{"compound": "La2MgRh4Ge3", "space_group": "P-4m2, No. 115", "system": "(103) facet", "method": "r²SCAN", "surface formation energy [J/m^2]": 1.28}
{"compound": "Rh10GeAs4", "space_group": "R-3m, No. 166", "method": "r²SCAN", "bulk modulus K [GPa]": 208}
{"compound": "SrWO3", "space_group": "Pm-3m", "method": "r²SCAN", "volume per atom [Å³/atom]": 12.7}
{"compound": "Mg4Ni5Sb4", "space_group": "R3m", "method": "r²SCAN", "elongation of the equilibrium crystal shape": 1, "equilibrium crystal shape (ECS) flatness": 1.06, "fraction of the Wulff shape covered by the predominant {hkl} family [%]": 35, "surface energy weighted by Wulff facet area fractions [J/m^2]": 1.038, "formation energy E_f of 5 nm NPs [eV/atom]": -0.234, "sphericity of the Wulff shape": 0.94}
{"compound": "Ge3TeSe2", "space_group": "P3m1", "method": "r²SCAN+rVV10", "density ρ [g cm⁻³]": 5.75, "decomposition energy (negative if stable) [meV/atom]": 55, "E_coh [eV/atom]": 3.48}
{"compound": "Pd8In2Te", "space_group": "P4/mmm", "system": "neutral In vacancy", "method": "r²SCAN", "ΔM_tot per vacancy [Bohr magnetons]": 0.00}
{"compound": "Pd6CuZn2", "space_group": "P42/mnm", "system": "(110) surface", "method": "r²SCAN", "work function [eV]": 4.87}
{"compound": "CuGeAsS", "space_group": "Pca21, No. 29", "method": "r²SCAN", "volume per atom [Å³/atom]": 20.1}
{"compound": "CuV5O12", "space_group": "C2", "method": "r²SCAN+U", "interstitial lithium storage capacity [mAh/g]": 52}
{"compound": "TiVRe2", "space_group": "Fm-3m, No. 225", "system": "(210) facet", "method": "r²SCAN", "surface formation energy [J/m^2]": 3.52}
{"compound": "LaNiGa", "space_group": "P21/c, No. 14", "method": "r²SCAN+rVV10", "elongation of the equilibrium crystal shape": 1.1, "equilibrium crystal shape (ECS) flatness": 1.07, "fraction of the Wulff shape covered by the predominant {hkl} family [%]": 20, "surface energy weighted by Wulff facet area fractions [J/m^2]": 1.339, "formation energy E_f of 5 nm NPs [eV/atom]": -0.396, "sphericity of the Wulff shape": 0.95}
{"compound": "Cu2Ge3O8", "space_group": "C2/m", "system": "(100) surface", "method": "r²SCAN+U", "ionization energy [eV]": 6.93}
{"compound": "K2TeO3", "space_group": "P-3", "method": "HSE", "calculated band gap [eV]": 4.84}
{"compound": "Rb2Ca(CO3)2", "space_group": "R-3m, No. 166", "method": "r²SCAN", "density ρ [g cm⁻³]": 3.41, "decomposition energy (negative if stable) [meV/atom]": -23, "E_coh [eV/atom]": 5.42}
{"compound": "Mn2FeSn3", "space_group": "Cmmm, No. 65", "method": "r²SCAN", "formation enthalpy [eV/atom]": -0.02}
{"compound": "Sr2Bi2Se5", "space_group": "Pnma, No. 62", "method": "r²SCAN+rVV10", "density ρ [g cm⁻³]": 6.21, "decomposition energy (negative if stable) [meV/atom]": 35, "E_coh [eV/atom]": 3.77}
{"compound": "Zn8Ge4Si4BiP15", "space_group": "P1, No. 1", "system": "(1-11) facet", "method": "r²SCAN", "surface formation energy [J/m^2]": 0.94}
{"compound": "Sr3In4O9", "space_group": "R32, No. 155", "method": "r²SCAN", "G [GPa]": 43, "Young's modulus [GPa]": 115}
{"compound": "LiTi2Ir3", "space_group": "P-3m1, No. 164", "system": "(11-21) facet", "method": "r²SCAN", "surface formation energy [J/m^2]": 2.74}
{"compound": "TlTe2", "space_group": "Cmcm", "method": "r²SCAN+rVV10", "G [GPa]": 11, "Young's modulus [GPa]": 29}
{"compound": "K2AgVSe4", "space_group": "Fddd, No. 70", "method": "r²SCAN+rVV10", "volume per atom [Å³/atom]": 28.0, "expt.": "volume = 28.67 Å³/atom (diffraction)"}
{"compound": "UPd5Al2", "space_group": "I4/mmm, No. 139", "system": "(100) facet", "method": "r²SCAN", "surface formation energy [J/m^2]": 1.53}
{"compound": "In2SeS2", "space_group": "Cc, No. 9", "method": "r²SCAN", "electronic part of the relative permittivity at the r²SCAN level": 5.82}
{"compound": "Zr2TiAl3", "space_group": "P4/mmm, No. 123", "method": "r²SCAN", "density ρ [g cm⁻³]": 4.74, "decomposition energy (negative if stable) [meV/atom]": 63, "E_coh [eV/atom]": 4.92, "density of states at the Fermi energy [per eV per atom]": 0.73}